DFT results

Task: estimate the GGA-PBEsol result for La3Ti2N3O4 in I-4m2.
Answer: mean electron effective mass 0.43 electron masses

Q: What does MS2 give for In3GaS6 in R3?
A: The computed smallest direct gap is 0.838 eV.

Task: estimate the LDA result for orthorhombic Ru2PS in Pmm2, #25.
Answer: density of states within about 0.2 eV of the Fermi level 0.573 states/eV per atom and mean Fermi velocity 3.326 10⁵ m/s

Task: estimate the LAK result for orthorhombic Sn2Hg2S2TeSe in Pmm2, #25 (remark: doubtful: it includes the strain energy of another functional's geometry).
Answer: formation energy -0.11 eV per atom

Task: estimate the GGA-PBE result for orthorhombic NiPtFe2 in Cmmm, #65 (-1% biaxial strain in the (010) plane).
Answer: density of states within about 0.2 eV of the Fermi level 0.613 states/eV per atom, spin polarisation near the Fermi level -36.61 % and largest spin moment on one atom 2.711 μB

Task: estimate the GGA-PBE result for rhombohedral ordered ZnS0.6Se0.4 in R3m, #160 (-1% uniaxial strain along [1-100]).
Answer: mean transverse strain 0.284 %

Task: estimate the MACE-MPA-0 (machine-learned potential) result for β-Fe2PO5 in I41/amd, #141 (-2% biaxial strain in the (001) plane).
Answer: energy relative to the unstrained cell 6.921 meV/atom and mean in-plane stress, positive in tension -4.892 GPa

In experiments on unstrained NbAs (I41md), the volume is 17.39 Å³/atom (diffraction).
Q: What does GGA-PBEsol give for tetragonal NbAs (niobium monoarsenide) in I41md, #109 (-1.5% uniaxial strain along [100])?
A: The volume is 17.1 Å³ per atom.

Q: What does GGA-PBE give for CaF2-type nickel disilicide (-2% uniaxial strain along [111]) (remark: without LO-TO splitting)?
A: The highest zone-center phonon frequency is 331 cm⁻¹.

Task: estimate the AM05 result for trigonal Ta2SrBa3O9 in P-3m1, #164 (+2% biaxial strain in the (11-20) plane).
Answer: energy relative to the unstrained cell 6.639 meV/atom and mean in-plane stress, positive in tension 3.237 GPa

Q: What does GGA-PBE give for Pd2CuAl in P-6m2 (at 4 GPa)?
A: The density of states within about 0.2 eV of the Fermi level is 0.493 states/eV per atom.

In experiments on unstrained LiTaO3 (R3c), the volume is 10.57 Å³/atom (293 K, diffraction).
Q: What does PET-OMat-S (machine-learned potential) give for ferroelectric lithium metatantalate (-4.5% biaxial strain in the (0001) plane)?
A: The volume is 10.2 Å³ per atom.

Task: estimate the rev-vdW-DF2 result for trigonal InBNAs in P3m1, #156 (at 0.5 GPa).
Answer: computed band gap 0.00 eV

Task: estimate the SevenNet-0 (machine-learned potential) result for SbFeSe3 in R3 (+0.8% uniaxial strain along [11-20]).
Answer: volume 21.3 Å³ per atom

Q: What does GGA-PBE give for tetragonal NbZrSrBaO6 in P4mm, #99?
A: The volume is 14.3 Å³ per atom.

Task: estimate the GGA-PBEsol result for cubic In2CaLi in F-43m, #216.
Answer: lattice constant a 7.171 Å, density 4.983 g/cm³ and mean distance to the nearest neighbour 3.105 Å